First-principles data

Sc2IrAgAl4 (Amm2, no. 38) ((010) biaxial strain, ε = -1%) was studied in MACE-MPA-0 (machine-learned potential), where its mean atomic volume equals 17.4 Å3/atom.
PdGeS (Pca2_1, no. 29) ((010) biaxial strain, ε = +0.75%) was studied in mBJ, where its strong optical absorption onset E_onset at 10 μm⁻¹ equals 1.054 eV, its reflectivity R(λ = 589 nm) equals 52.59 %, its refractive index at 589 nm equals 4.903, its Im(ñ) at 589 nm equals 2.554, its refractive index at 193 nm equals 1.436 and its Im(ñ) at 193 nm equals 1.732.
Within PBEsol, La3Cu2Cd4 (C2/m) is found to have an electronic DOS in a window of about ±0.2 eV centered on the Fermi energy of 0.741 states/eV per atom, an isotropic shear modulus μ (Hill approximation) of 23.01 GPa, a VRH-averaged elastic modulus E of 60.97 GPa, a νH of 0.325, a longitudinal wave speed cL in a polycrystal of 3.373 km/s and a polycrystalline transverse sound velocity of 1.718 km/s.
Nb3SnS6 (P6322) was studied in r²SCAN, where its mean atomic volume equals 21.3 Å3/atom.
indium monoxide (Immm, no. 71) was studied in HSE06, where its mean atomic volume equals 18.2 Å3/atom.
Within HSE06, GaBiTa2O8 (Cm, no. 8) is found to have a mean atomic volume of 12.5 Å3/atom.
Within PBEsol, PtPdCuGa (P4mm, no. 99) is found to have an elastic stiffness constant C13 of 174.9 GPa, an elastic stiffness constant C33 of 221.8 GPa, an elastic stiffness constant C44 of 85.17 GPa, a νH of 0.358, a longitudinal wave speed cL in a polycrystal of 4.584 km/s and a polycrystalline transverse sound velocity of 2.157 km/s.
Within r²SCAN, Pt3Co2 (Cmmm, no. 65) is found to have a mean atomic volume of 13.8 Å3/atom.
Within SevenNet-l3i5 (machine-learned potential), Sr2AsCl (R-3m, no. 166) is found to have a ΔEf of -1.71 eV per atom.
ZrTa3O6 (R-3, no. 148) was studied in LDA, where its theoretical minimum direct band gap equals 1.215 eV.
Within DD-r2SCANH, AlGaO3 (C2/c, no. 15) ((001) biaxial strain, ε = +1.6%) is found to have a theoretical VBM–CBM gap of 6.16 eV. In experiments on AlGaO3 (alloy, R-3c), the band gap is 6.45 eV (film, XPS energy-loss onset).
Within Stillinger-Weber (force field), wurtzite CdSe (P63mc) (+1.2% uniaxial strain along [1-100]) is found to have a mean atomic volume of 27.8 Å3/atom. Experiment gives unstrained CdSe (P63mc) a volume of 28.05 Å³/atom (diffraction).
W5TaNi2 (P-4m2) was studied in r²SCAN, where its electronic DOS in a window of about ±0.2 eV centered on the Fermi energy equals 1.127 states/eV per atom.
Within LDA, monosilane (I-43m, no. 217) is found to have a median photon energy of the optical transitions of 7.070 eV.
Sr2Pb2Mg2P2BiSb (Cm, no. 8) (constrained to the Sr2Ca2Mg2P2BiSb lattice) was studied in HSE12, where its theoretical minimum direct band gap equals 1.255 eV.
Al4B2N2As3P (P1, no. 1) was studied in TASK, where its theoretical minimum direct band gap equals 0.866 eV.
Within PBEsol, tantalum mononitride (P-62m, no. 189) (uniaxial [1-100] strain of +3%) is found to have an energy relative to the unstrained structure of 13.39 meV/atom and a stress along the uniaxial loading direction (positive for tension) of 12.71 GPa.
C18H16N2O4 (P-1) was studied in rVV10 (remark: doubtful), where its mh* (harmonic average over directions) equals 4.456 m_e.
Within PET-MAD-S 1.6 (machine-learned potential), B27-titanium monoboride is found to have a mean atomic volume of 10.6 Å3/atom. Measurements on it find a volume of 10.67 Å³/atom (diffraction).
SeOH2 (Pca2_1, no. 29) was studied in HSE06+D3, where its unit-cell edge length a equals 4.323 Å, its lattice parameter b equals 7.069 Å, its c lattice constant equals 7.026 Å, its density equals 3.001 g/cm^3, its mean nearest-neighbour (NN) spacing equals 1.232 Å and its shortest Se–neighbor distance in the first coordination shell equals 1.478 Å.
Within r²SCAN, perovskite thallium manganese fluoride is found to have a mean atomic volume of 15.1 Å3/atom.
Within PET-OMat-S (machine-learned potential), SrPd2AsP3 (Imm2, no. 44) (+1.6% (010) biaxial strain, out-of-plane dimension fixed) is found to have an energy relative to the unstrained structure of 6.026 meV/atom and a direction-averaged in-plane stress σip (positive for tension) of 2.797 GPa.
Within PBEsol, Hf2V2C3N (R-3m) (remark: without LO-TO splitting) is found to have a top zone-centre optical mode of 690 1/cm.
Within HSE06, Cs2CuNiCl6 (P-3m1) is found to have a largest local magnetic moment (spin contribution) of 1.651 Bohr magnetons.